Young's modulus, by material and method

μ-Ta7Fe6: calculated: r²SCAN 251 GPa | expt.: 257 GPa (nanoindentation)
corundum (Al2O3): calculated: HSE 406 GPa; r²SCAN 407 GPa; vdW-DF3-opt2 382 GPa; PBE0 405 GPa; GGA-PBE 360.9 GPa; DFT-LDA 404 GPa; r²SCAN+rVV10 412 GPa; GGA-PBEsol 379 GPa | expt.: 400 GPa (corundum)
Ca2FeAlO5 (Ima2): calculated: r²SCAN+U 189 GPa; r²SCAN 185 GPa | expt.: 125 GPa
B2 TiNi: calculated: BEEF-vdW 78.9 GPa; GGA-PBE 84.6 GPa; HSE 210 GPa; MEAM (force field) 150.5 GPa; EAM (force field) 116 GPa; r²SCAN 97.1 GPa; GGA-PBEsol 85.2 GPa; revPBE 85.2 GPa | expt.: 83 GPa (austenite)
inverse spinel Fe3O4: calculated: GGA-PBEsol 152 GPa; BLYP 151 GPa; vdW-DF2 138 GPa; DFT-LDA 145 GPa; BEEF-vdW 142 GPa; GGA-PBE 148 GPa; rVV10 144 GPa; revPBE 140 GPa | expt.: 230 GPa (cubic, polycrystal, 293 K, isotropic average from single-crystal data); 230.3 GPa (magnetite, 298 K, average value); 230.8 GPa (magnetite, isotropic mean value for mineral); 219 GPa (magnetite)
Bi2O2Se (I4/mmm): calculated: DFT-LDA 93.37 GPa; GGA-PBE 68.24 GPa; r²SCAN 74 GPa; GGA-PBEsol 91.97 GPa; r²SCAN+D4 83 GPa; MACE-MPA-0 (machine-learned potential) 50.89 GPa; PW91 66.25 GPa; r²SCAN+rVV10 89 GPa | expt.: 59.9 GPa
ZrP2O7 (Pa-3): calculated: r²SCAN 136 GPa | expt.: 87 GPa (ceramic, about 96% dense, pressureless sintered)
6H-SiC (P63mc): calculated: GGA-PBEsol 436.8 GPa; PET-OMAD-S (machine-learned potential) 413.6 GPa; HSE 468.9 GPa; MACE-MPA-0 (machine-learned potential) 388.6 GPa; r²SCAN 469 GPa; GGA-PBE 431.6 GPa; PET-OMat-S (machine-learned potential) 429.3 GPa; rev-vdW-DF2 435.8 GPa | expt.: 442 GPa (6H, ceramic, 298 K, hot-pressed SiC-N grade, minor sintering additives, about 0.6 wt% O); 410 GPa (α (mainly 6H), ceramic, 99.3% dense, sintered with 3700 ppm B, minor graphite); 450 GPa (6H, approximate value); 470 GPa (6H, single crystal, 298 K, indentation on basal plane; platelets with minor 4H, indentation elastic recovery)
HfSiO4 (I41/amd): calculated: GGA-PBE 267 GPa; r²SCAN 296 GPa; MACE-MPA-0 (machine-learned potential) 272.2 GPa; r²SCAN+rVV10 299 GPa; HSE 294 GPa; SevenNet-0 (machine-learned potential) 256.6 GPa; r²SCAN+U 296 GPa; GGA-PBEsol 287.7 GPa | expt.: 297 GPa (powder, nanoindentation)
H-phase Ti2AlC: calculated: PBE0 293 GPa; r²SCAN 289 GPa; revPBE 260 GPa; HSE 304 GPa; RPBE 257 GPa; rVV10 267 GPa; AM05 285 GPa; GGA-PBEsol 282 GPa | expt.: 277.6 GPa (polycrystal, 298 K, resonant ultrasound spectroscopy); 277 GPa (MAX phase)
CO2 (Pa-3): calculated: r²SCAN 11 GPa; optB88-vdW 15.95 GPa; rVV10 12.61 GPa; r²SCAN+rVV10 16 GPa; DFT-LDA 19.39 GPa; vdW-DF-cx 12.87 GPa; PET-OMat-S+D3(BJ) (machine-learned potential) 5.48 GPa; rev-vdW-DF2 12.09 GPa | expt.: 13.12 GPa (solid, 80 K)
hematite (Fe2O3): calculated: HSE06+D3 254 GPa; DFT-LDA 330 GPa; r²SCAN 230 GPa; GGA-PBE 181 GPa; r²SCANh 248 GPa; PBE0 247 GPa; HSE 247 GPa; GGA-PBEsol 198 GPa | expt.: 200 GPa (hematite, approximate); 228 GPa (298 K); 275 GPa (hematite)
TiMn2 (P63/mmc): calculated: GGA-PBEsol 185 GPa; r²SCAN 206 GPa | expt.: 217 GPa (micro-indentation at room temperature)
sillenite-type Bi12SiO20: calculated: HSE 65.4 GPa; rVV10 82.5 GPa; PBE0 68.1 GPa; DFT-LDA 96.8 GPa; r²SCAN 80 GPa; GGA-PBEsol 85.1 GPa; optB86b-vdW 87.2 GPa; GGA-PBE 65 GPa | expt.: 84 GPa
Ti2Mo2AlC3 (P63/mmc): calculated: GGA-PBE 369 GPa | expt.: 374.15 GPa (ceramic, 99% dense)
γ-Fe: calculated: GGA-PBE 344.2 GPa; PET-OMat-S (machine-learned potential) 230.1 GPa; PBE+rVV10L 359.9 GPa | expt.: 120 GPa (austenite (fcc), 1185 K, dynamic technique)